How well do first-principles methods describe C6H8O4 (P1)?

Volume
- calculated, PET-MAD-S 1.6+D3(BJ) (machine-learned potential): 8.756 Å³/atom
- calculated, PET-OMAD-S+D3(BJ) (machine-learned potential): 8.507 Å³/atom
- calculated, rVV10: 8.673 Å³/atom
- calculated, HSE06+D3: 8.728 Å³/atom
- calculated, r²SCAN+D3(BJ): 8.658 Å³/atom
- calculated, r²SCAN+rVV10: 8.54 Å³/atom
- measured: 9.21 Å³/atom (293 K, diffraction)